wurtzite CdSe [P63mc], +3% uniaxial strain along [0001]; PBEsol; a-axis length 4.256 Å; length of lattice vector c 7.223 Å; theoretical density 5.610 g cm⁻³; average nearest-neighbor distance 2.636 Å; min. Se–1NN distance 2.636 Å; d_max from Se to its first coordination shell 2.657 Å [observed: unstrained CdSe (P63mc): density 5.74 g/cm³ (300 K); unstrained CdSe (wurtzite, P63mc): a = 4.3, c = 7.002 Å]
NbMoN2 [P-3m1], +3% uniaxial strain along [0001]; LDA; density of electronic states g(E) within roughly 0.2 eV on either side of the Fermi level 0.397 states/eV per atom; strain-induced change in total energy 20.05 meV atom⁻¹; applied uniaxial stress (σ > 0 for tension) 21.71 GPa
Mo4SSe7 [Pm]; rev-vdW-DF2; average volume per atom 20.7 Å3/atom
HfSn3F10 [Pmmm]; SevenNet-0 (machine-learned potential); lowest zone-center optical phonon frequency (negative if imaginary) -197.7 1/cm
OsBC [P63mc]; PET-OMat-S (machine-learned potential); average volume per atom 8.8 Å3/atom
WVO5 [I4mm], constrained to the HfWO5 lattice; PBEsol; density of electronic states g(E) within roughly 0.2 eV on either side of the Fermi level 0.369 states/eV per atom; spin polarization around the Fermi energy 79.71 %; largest atomic spin magnetic moment 0.698 μ_B
Mo3WS7Se [P3m1], +2% biaxial strain in (0001), no Poisson relaxation; r2SCAN+rVV10; calculated band gap 0.23 eV
Sb2FeGaO6 [R3], -1.5% equibiaxial strain in (0001); SevenNet-0 (machine-learned potential); strain-induced change in total energy 3.463 meV atom⁻¹; mean in-plane normal stress in the tension-positive convention -2.920 GPa
InLiCs2I6 [P4/mmm]; MACE-MPA-0 (machine-learned potential) (remark: without LO-TO splitting); ω_max(Γ) 166 1/cm
GaCsF4 [I-4m2]; LDA; formation energy per atom -2.83 eV/atom
MgOsYLu [F-43m], under uniaxial strain of +1.6% in the [110] direction; r2SCAN; density of electronic states g(E) within roughly 0.2 eV on either side of the Fermi level 0.574 states/eV per atom; Fermi velocity averaged over the Fermi surface 4.661 10⁵ m/s; strain-induced change in total energy 1.467 meV atom⁻¹; applied uniaxial stress (σ > 0 for tension) 1.382 GPa
Rh2Au2CS [P4mm]; vdW-DF-cx; density of electronic states g(E) within roughly 0.2 eV on either side of the Fermi level 0.391 states/eV per atom
LiH4CoO4 [P-1]; optB86b-vdW; calculated band gap 1.13 eV
AuSe3 [P4/mmm]; LDA; density of electronic states g(E) within roughly 0.2 eV on either side of the Fermi level 0.429 states/eV per atom; Fermi velocity averaged over the Fermi surface 11.34 10⁵ m/s
CdZn3O4 [Cm], +1% uniaxial strain along [100]; PET-OMAD-S+D3(BJ) (machine-learned potential); average volume per atom 12.6 Å3/atom
GaInAs2 [P-4m2], constrained to the InGaP2 lattice; PBE+D3(BJ); hole conductivity effective mass (directional harmonic mean) 0.089 m0
ZnCd3Se4 [Pm], under uniaxial strain of +2.4% in the [100] direction; r2SCAN; d_max from Zn to its first coordination shell 2.518 Å; mean strain normal to the load axis -0.715 %
Si4GeSn3 [P2], -1% equibiaxial strain in (001); revPBE; density of electronic states g(E) within roughly 0.2 eV on either side of the Fermi level 0.023 states/eV per atom
LiFePO4 [Pnma]; rSCAN; magnetic moment 0.57 μB per atom [observed: saturation moment per atom 0.6286 μB (orthorhombic olivine, single crystal, in a saturating field, 5 K, pulsed-field magnetization)]
hexagonal zinc telluride [P63mc]; r2SCAN; hole conductivity effective mass (directional harmonic mean) 0.284 m0 [observed: ZnTe (zincblende, F-43m): hole mass 0.65 m_e]
cubic strontium titanium trioxide, under uniaxial strain of -1% in the [110] direction; rSCAN; strain-induced change in total energy 1.246 meV atom⁻¹; applied uniaxial stress (σ > 0 for tension) -3.063 GPa
Al7GaN8 [P3m1], constrained to the InAl7N8 lattice; LDA; calculated smallest direct gap 3.236 eV
MoPtSe2Te2 [P3m1]; LDA; formation energy per atom -0.21 eV/atom
LiNa2SbO4 [P-6m2], +1% equibiaxial strain in (0001); MACE-MPA-0 (machine-learned potential); average volume per atom 13.6 Å3/atom